DFT results

DFT-PBEsol gives CdMg3Te4 (Pm, no. 6) an E_f of -0.7 eV atom⁻¹.
DFT-HSE06 predicts that α-GeSe has a calculated band gap E_g of 1.1 eV. In the lab, GeSe (Pnma) shows a band gap of 1.0 eV (single crystal, optical absorption).
GFN1-xTB (tight binding) gives substitutional P on the S site (PS) (next to 2 Pt and 1 Ta) in TaPt3S2Se6 (Pm, no. 6) (site fraction 1/6) an average DOS within approximately ±0.4 eV of the Fermi level of 0.330 states/eV per atom.
PET-MAD-S 1.6 (machine-learned potential) predicts that a neutral Nb vacancy in NbSiC2 (P63mc) (32-atom cell, from the pure elements) has a formation energy of 3.9 eV.
HSE06@PBE predicts that Ca2NBr (R-3m, no. 166) (+2.25% biaxial strain in the (0001) plane, indexed on the ordered cell) has a calculated largest energy gap near the Fermi level of 3.744 eV and a calculated electronic gap between occupied and empty levels of 3.744 eV.
DFT-HSE06 predicts that a sheet of Sc2Te3 (R-3m) (2 layers) has an ionization potential of 5.5 eV.
HSEsol predicts that LiGaSe2 (Cm, no. 8) has a calculated band gap E_g of 0.8 eV. Experiment gives LiGaSe2 (Pna21) a band gap of 3.3 eV (powder, diffuse reflectance).
DFT (LDA) gives K2Ag2TiTe4 (P42/mcm) (remark: doubtful) a direction-averaged hole mass m_h (harmonic mean) of 0.431 m_0.
DFT-PBEsol predicts that a two-dimensional crystal of GeS has an ionization potential of 5.1 eV.
DFT-PBE predicts that Ta3SeS3 (Cm, no. 8) has an E_f of -0.9 eV atom⁻¹.
HSE06@PBE gives Ge2SbBiS5 (P3m1, no. 156) a calculated band gap E_g of 0.9 eV.
vdW-DF-C09 predicts that the BaNi2P2 (100) surface (I4/mmm, no. 139) (4.0 Å thick film) has an average DOS within approximately ±0.2 eV of the Fermi level of 0.490 states/eV per atom.
r2SCAN+D3(BJ) predicts that a two-dimensional crystal of Hf2TiS3Se3 (Cm, no. 8) (2 ML) has an E_vac − E_CBM of 5.5 eV.
DFT-PBE gives the HfCd (110) surface (P4/nmm, no. 129) (6.4 Å thick film) a workfunction of 3.7 eV.
DFT-PBEsol gives a neutral Al-site vacancy (VAl) (site 2 of 4) in GaAlAsSb (Pm, no. 6) (supercell size: 32 atoms, reference: pure elements) a formation energy of 2.0 eV.
DFT-PBE predicts that the IrO2 (100) surface (P4_2/mnm, no. 136) (9.0 Å thick film) (remark: doubtful: it includes the strain energy of another functional's geometry) has a surface formation energy of 2.0 J m⁻².
DFT-PBE gives PtNiSi2 (Pmc21) a length of lattice vector a of 3.500 Å, a lattice parameter b of 11.71 Å and a c-axis length of 5.401 Å.
DFT (LDA) gives Ga4SbP3 (P-43m, no. 215) a direction-averaged hole mass m_h (harmonic mean) of 0.131 m_0 and a highest zone-center phonon frequency of the computed cell of 343.5 1/cm.
DFT-r2SCAN predicts that a neutral Cu-site vacancy (VCu) (site 2 of 3) in AgCu7O4 (R-3m, no. 166) (supercell size: 24 atoms, reference: pure elements) has a formation energy of 0.8 eV.
DFT-r2SCAN gives the (001) surface of MoRuNi (C2/m) (18.0 Å film) a surface formation energy of 3.1 J m⁻².
r2SCAN+SOC predicts that Ta3Nb4VC2N6 (Cm, no. 8) (remark: doubtful: it includes the strain energy of another functional's geometry) has a mixing energy relative to Ta3Nb4VN8 and Ta3Nb4VC8 in the Cm structure of -21.65 meV per atom.
DFT-r2SCAN predicts that the (100) surface of SrZnNF (P4/nmm) (7.3 Å film) has a calculated band gap E_g of 1.3 eV.
DFT-PBE gives rhombohedral K2Sn2O3 a highest zone-center phonon frequency of the computed cell of 661.5 1/cm.
PBE+D3(BJ) predicts that a neutral As-site vacancy (VAs) in Al2PAs (P-4m2, no. 115) (32-atom supercell) has a total magnetic moment per cell of 0.925 Bohr magnetons and a largest local spin magnetic moment μ_spin of 0.033 Bohr magnetons.
MACE-MPA-0 (machine-learned potential) predicts that CaMn2PAs (P3m1, no. 156) has an E_f of -0.6 eV atom⁻¹.
PBE+D3(BJ) predicts that CdGeI6 (P312, no. 149) has a mean atomic volume of 37 Å³ per atom.
rev-vdW-DF2 gives WMoSe2Te2 (P-6m2, no. 187) a length of lattice vector a of 3.418 Å and a c-axis length of 13.54 Å.
HSEsol predicts that the TiSiC2 (11-20) surface (P3m1, no. 156) (4.9 Å thick film) has a calculated band gap E_g of 1.2 eV.
DFT-PBE predicts that the GaPO4 (100) surface (I-4, no. 82) (4.9 Å thick film) (remark: doubtful: it includes the strain energy of another functional's geometry) has a surface formation energy of 0.9 J m⁻².
DFT-r2SCAN gives a two-dimensional crystal of TiPt2S2Se4 (remark: doubtful) an ionization potential of 5.8 eV.
rSCAN predicts that the zinc-blende MgSe (110) surface (F-43m, no. 216) (12.6 Å thick film) has an ionization potential of 6.5 eV.
DFT-PBEsol predicts that a (0001) film of Pt2Ni (about 13 Å thick ({111} on the underlying cubic axes), with Rh for the outermost Pt) has a mean nearest-neighbour (NN) spacing of 2.536 Å, a thickness d from the bottommost to the topmost atom of 10.44 Å and a substituent–host nearest-neighbor distance in the film of 2.504 Å.